Computed values

- MnReYbSb2 (P3m1, #156), +0.75% strain applied along the [0001] axis: SCAN (remark: doubtful; 4f levels left out) calculated E_gap 0.0 eV
- pyrite-type PtAs2: r²SCAN calculated E_gap 0.3 eV; vs measured: band gap = 0.5 eV (ceramic, thermal gap, approximate, resistivity vs temperature)
- BiSb3Se3Te3 (R3m, #160), +1.6% strain applied along the [100] axis: B3LYP calculated E_gap 0.9 eV
- ZrSi3O8 (P3), at 1.5 GPa: HSE06@PBE calculated E_gap 6.9 eV
- AlInNBr (R3m, #160): rev-vdW-DF2 calculated E_gap 0.0 eV
- Al2In (I4/mmm, #139), pressurized to 8 GPa: LDA calculated E_gap 0.0 eV
- Zr2SrBaO6 (Amm2, #38): HSE06@PBE calculated E_gap 5.1 eV
- zinc-blende GaP (F-43m), +2% biaxial strain in the (110) plane, other dimensions held: GLLB-SC calculated E_gap 2.3 eV; vs measured: unstrained GaP (zincblende, F-43m): band gap = 2.25 eV (indirect)
- CrAuSr2O4 (P4/mmm, #123): revPBE (remark: not the ground state) calculated E_gap 0.0 eV
- Sn (R-3, #148): AM05 calculated E_gap 0.0 eV; vs measured: Sn (α, Fd-3m): band gap = 0.0 eV (0 K)
- PdFeMn2 (P4/mmm, #123): TPSS calculated E_gap 0.0 eV
- BaSe3 (P-421m): GGA-PBEsol calculated E_gap 0.9 eV; vs measured: band gap = 1.6 eV (powder, optical absorption edge)
- BiSr2AsO6 (I4/m, #87): GGA-PBEsol calculated E_gap 1.6 eV
- 2H-SiC (P63mc): r²SCAN calculated E_gap 2.7 eV; vs measured: band gap = 3.3 eV (2H, indirect)
- NbTaLi2O6 (R-3, #148): HSE03 calculated E_gap 4.0 eV
- ZnTe (F-43m, #216), -1.5% strain applied along the [110] axis: GGA-PBEsol calculated E_gap 0.9 eV; vs measured: unstrained ZnTe (F-43m): band gap = 2.26 eV